DFT results

[RPBE-D3//r2SCAN+rVV10] Si(nPr)(OMe)3 adsorbed on 4H-SiC(0001), with one OH on each top Si atom, coverage 0.56 per nm², intact (remark: not checked against measurements; an idealized termination): adsorption energy (negative if bound) = -0.70 eV
[r2SCAN+rVV10] uncovered (110) face of molybdenum, N atom (bonded to 2 C and Sn; one of 2 alike) of intact adsorbed Sn(NMe2)4, coverage 0.89 per nm² (remark: at best metastable, as a reacted form is lower): shortest bond length N-C = 1.44 Å, longest bond length N-C = 1.45 Å, bond length N-Sn = 2.07 Å, height above the adsorbate-free surface's top heavy atom = 3.9 Å
[transition-state theory on r2SCAN-D4//PBE0-D3(BJ)] the gas-phase reaction TiCp2Me2 + NH3 → TiCpMe2(NH2) + CpH (remark: not checked against measurements; the barrier from the reactants' complex may be much higher): log10 of the rate per molecule in s⁻¹ under 100 Pa of the co-reactant (200 °C) = -10.1, log10 of the rate per molecule in s⁻¹ under 100 Pa of the co-reactant (300 °C) = -7.8, log10 of the rate per molecule in s⁻¹ under 100 Pa of the co-reactant (400 °C) = -6.2
[PBEsol ΔSCF on r2SCAN+rVV10 geometries] clean amorphous InGaZnO₄ surface, surface Ga atom (bonded to 4 O, and to Cl of the adsorbate; 2.1 Å below the adsorbate-free surface's top heavy atom) beside intact adsorbed ZrCl4, coverage 0.86 per nm² (remark: its lab check passed, but had no case like this; one small patch, and a learned potential made the glass; its calibration, in a metal, may not carry over): core-level Ga 2p3/2 binding energy (from the vacuum level of the adsorbate-free surface, calibrated to one measured line) = 1123.29 eV
[PBE0-D3(BJ)] gaseous YCl3(PH3): Y-Cl distance (centre to ligand) = 2.451 Å, Y-P distance (centre to ligand) = 2.903 Å, intrinsic atomic orbital charge on the central Y = 1.13 e, Bader charge on the central Y = 2.10 e
[DFT (PBEsol)] w-Al₀.₆₇Sc₀.₃₃N:Y with Y at 16.7% of cation sites, (0001) film at -3% biaxial strain, one quasi-random Al24Sc16Y8N48 cell (remark: the same calculation in r2SCAN+rVV10 missed its lab check): electromechanical coupling kt² = 15.8 %
[DFT (r2SCAN)] titanium nitride (Fm3̄m), under a constant hydrostatic pressure of 8 GPa, in shear on (110) along [1-10], other stresses relaxed, stress and strain counted from the hydrostatic state: true shear stress (at 1.4% shear strain) = 3.95 GPa, true shear stress (at 3.5% shear strain) = 9.59 GPa, true shear stress (at 7% shear strain) = 18.3 GPa, true shear stress (at 10.5% shear strain) = 26.2 GPa
[optB88-vdW//r2SCAN+rVV10] a-HfO₂ with an OH site density of 6.7 sites/nm², reaction O-H* + HfCp(NMe2)3 → O-Hf(NMe2)3* + CpH (HfCp(NMe2)3 = (cyclopentadienyl)tris(dimethylamido)hafnium), 1.19 nm² cell (remark: not checked against measurements; one patch of a glass that a learned potential made; other bonds change too): reaction energy (from the separated reactants to the adsorbed products) = -1.11 eV, reaction energy (from the separated reactants to the separated products) = -0.54 eV, desorption energy of the gaseous product = 0.57 eV
[optB88-vdW//rev-vdW-DF2] elementary step CHCHO* + O* → CHCO* + OH* on Rh(211) (remark: the same calculation in rev-vdW-DF2 missed its lab check): activation barrier from the separately adsorbed reactants = 1.54 eV
[PBEsol ΔSCF on r2SCAN+rVV10 geometries] pristine RuAl(110), surface Ru atom (bonded to 6 Al and 4 Ru, and to C and Co of the adsorbate; 0.2 Å above the adsorbate-free surface's top heavy atom; one of 2 alike) beside reacted dicobalt hexacarbonyl tert-butylacetylene (split into C10H9Co2O4 (on Al and Ru), 2 × CO (on Ru) and H (on Ru)), coverage 1.00 per nm² (remark: its lab check passed, but had no case like this; other products may be lower): core-level Ru 3d5/2 binding-energy shift (relative to the substrate's own line) = 0.67 eV
[LAK on r2SCAN geometries] a-In-Ga-O (cation ratio In:Ga = 2:1), O atom (bonded to 2 In and 1 Ga at 1.83 to 2.15 Å), defect-free, quenched sample 1 (remark: such values missed their lab check; a learned potential made the glass): quadrupole coupling C_Q of ¹⁷O = 4.87 MHz
[PBEsol on HSE06 geometries] β-gallium oxide (C2/m), Mn-for-Ga substitution, charge 0, spin 2, on the Ga site with 6 O at a mean 2.00 Å, about C1 symmetry, nucleus: O with 2 Ga at 1.81 to 1.90 Å and 1 Mn at 2.07 Å, 2.07 Å from the atom with the most spin: isotropic ¹⁷O hyperfine coupling a = -17.9 MHz, axial ¹⁷O hyperfine coupling b (A∥ = a + 2b) = -2.29 MHz, net spin on the atom (in its Voronoi cell) = 0.106 electrons
[HSE06 on r2SCAN geometries] amorphous oxide with a metal composition of In:Ga:Zn = 1:1:4, O atom (bonded to 1 In and 3 Zn; 2.79 Å from the defect) at an O vacancy holding one H (charge -1; as H on metal; the missing O was bonded to 1 In, 1 Ga and 1 Zn; nearest metals Ga at 2.0 Å, In at 2.1 Å, Zn at 2.4 Å, In at 3.2 Å and Zn at 3.5 Å) (remark: such values missed their lab check; a learned potential made the glass; it may ionize in a larger cell; metals trap two of the electrons, and in HSE06 such forms are almost never as stable as charge +1): quadrupole coupling C_Q of ¹⁷O = -0.97 MHz
[LAK on r2SCAN geometries] amorphous In-Ga-Zn oxide (In:Ga:Zn = 1:4:1), Ga atom (neighbours O at 1.84, 1.86 and 1.86 Å; nearest metal Ga at 2.90 Å; 1.81 Å from the defect) with the most spin in its sphere at an O vacancy (charge +1; the missing O was bonded to 1 In and 2 Ga; nearest metals Ga at 1.5 Å, Ga at 1.8 Å, In at 2.2 Å, Ga at 3.4 Å and In at 3.4 Å) (remark: not checked against measurements; a learned potential made the glass; the isotropic part lacks core polarization; this form is never the stable one in HSE06): isotropic ⁶⁹Ga hyperfine coupling = 902 MHz, principal ⁶⁹Ga hyperfine value (smallest in size) = 841 MHz, principal ⁶⁹Ga hyperfine value (middle in size) = 847 MHz, principal ⁶⁹Ga hyperfine value (largest in size) = 1018 MHz
[LC-ωPBE-D3(BJ)/SMD//B3LYP-D4] reaction in which H₃PO₄ cleaves the Si–O bond of the borosilicate glass model fragment Si(OH)₃-OB(OH)₂ in an aqueous medium, 3 further explicit waters, etchant at 1 mol/L, associative path (remark: this method missed its lab check; the change with temperature is unreliable): log10 of the Eyring rate per bond in s⁻¹ (80 °C, 1 mol/L of etchant) = 2.2, log10 of the Eyring rate per bond in s⁻¹ (160 °C, 1 mol/L of etchant) = 2.1
[HSE06 on r2SCAN geometries] amorphous oxide with a metal composition of In:Ga:Zn = 1:1:2, O atom (bonded to 3 In at 2.03 to 2.13 Å), defect-free, quenched sample 1 (remark: such values missed their lab check; a learned potential made the glass): quadrupole coupling C_Q of ¹⁷O = 6.08 MHz
[B2GP-PLYP-D3(BJ)//ωB97X-D3(BJ)] the gas-phase ion-pair formation e⁻ + CoCl2(PH3) → CoCl(PH3)⁺ + Cl⁻ + e⁻ (remark: not checked against measurements): thermochemical threshold energy at 0 K = 7.47 eV
[scalar-relativistic LDA] Y–W pair (neutral atoms, isolated), lowest electronic state found, classical scattering by the repulsive part of the potential, by centre-of-mass energy (remark: not checked against measurements): momentum-transfer cross section (at 100 eV) = 4.82 Å², momentum-transfer cross section (at 300 eV) = 3.21 Å², momentum-transfer cross section (at 1000 eV) = 1.86 Å², momentum-transfer cross section (at 3000 eV) = 1.03 Å²
[transition-state theory on optB88-vdW//r2SCAN+rVV10 (no better than guessing on published processes)] TiSi₂(001) (C54, bare) vs. HfO₂ (amorphous, 6.7 OH/nm²), initial uptake of MoO2Cl2 after the inhibitor acetylacetone (enol) (100 Pa; a layer with a one-molecule gap in each cell wherever it stays), precursor at 10 Pa (remark: r2SCAN+rVV10 missed its lab check on sticking probabilities; first steps on ideal surfaces, not a film's selectivity; one patch of a glass that a learned potential made; the slab has a lower form; this approach missed its lab check on selectivity; uptake on HfO2 is rough; uptake on TiSi2(001) may be too high): log10 of the uptake rate on TiSi2(001) over that on HfO2 (250 °C) = 0.0
[DFT (r2SCAN)] Mg₂Ni₃Si Laves phase: lattice constant a = 4.9487 Å, lattice constant c = 10.9702 Å [expt.: a = 5.004, c = 11.089 Å]
[RPBE//rev-vdW-DF2] the reaction CH3NCH2* → CH2NCH2* + H* on Si-terminated PtSi(011) (axes b < a < c) (remark: the barrier may be too low, as DFT didn't follow the whole path): activation barrier from the adsorbed reactant = 1.41 eV, energy of the transition state relative to the gas-phase reactant = 0.09 eV
[DFT (LDA)] w-ZnO:Ca with Ca at 4.17% of cation sites, stress-free, one quasi-random Zn46Ca2O48 cell (remark: not checked against measurements): lattice constant a = 3.208 Å, lattice constant c = 5.165 Å
[DFT (r2SCAN)] amorphous oxide with a metal composition of In:Ga:Zn = 10:1:1, defect-free (remark: such values missed their lab check; a learned potential made the glass): mean size of the quadrupole coupling C_Q of ¹⁷O (mean over 4 quenched samples) = 3.05 MHz, mean size of the quadrupole coupling C_Q of ¹⁷O (lowest of 4 quenched samples) = 2.95 MHz, mean size of the quadrupole coupling C_Q of ¹⁷O (highest of 4 quenched samples) = 3.16 MHz, scatter (1σ) of the mean size of the quadrupole coupling C_Q of ¹⁷O (over 4 quenched samples) = 0.09 MHz, mean size of the quadrupole coupling C_Q of ⁶⁷Zn (mean over 4 quenched samples) = 21.2 MHz, mean size of the quadrupole coupling C_Q of ⁶⁷Zn (lowest of 4 quenched samples) = 15.8 MHz
[DFT (r2SCAN)] alpha-quartz silica (P3₂21), complex formed by a Mg-for-Si substitution and the O vacancy, charge 0: Bader charge of Si (one atom 3.4 Å from the defect's centre) = 3.23 e, Bader charge of O (one atom 3.7 Å from the defect's centre) = -1.58 e, Bader charge of Si (one atom 3.7 Å from the defect's centre) = 3.23 e, Bader charge of Si (one atom 3.9 Å from the defect's centre) = 3.21 e, Bader charge of O (one atom 4.1 Å from the defect's centre) = -1.66 e, Bader charge of Si (one atom 4.3 Å from the defect's centre) = 3.21 e